AgInSi [I4mm] by PW91 → calculated band gap 0.00 eV
manganese aluminum (MnAl) [Pm-3m], +3% shear strain between [110] and [001] by GGA-PBE → calculated band gap 0.00 eV
Cs2AgGaCl6 [P-3m1], +0.8% uniaxial strain along [0001] by PBE+D3(BJ) → calculated band gap 2.37 eV
Ti2WAl9 [P4/mmm], -0.8% uniaxial strain along [001] by GGA-PBEsol → calculated band gap 0.00 eV
ordered PbHf0.5Zr0.5O3 [P4mm], +1.6% biaxial strain in the (110) plane by r²SCAN → calculated band gap 2.60 eV
Pb2CGe [Pmn2_1] by GGA-PBEsol → calculated band gap 0.00 eV
ScBiFe2O6 [P4/mmm] by r²SCAN → calculated band gap 0.00 eV
boron phosphide (BP) [P6_3/mmc] by HSEsol → calculated band gap 0.00 eV [experiment: BP (F-43m): band gap = 2.0 eV (300 K)]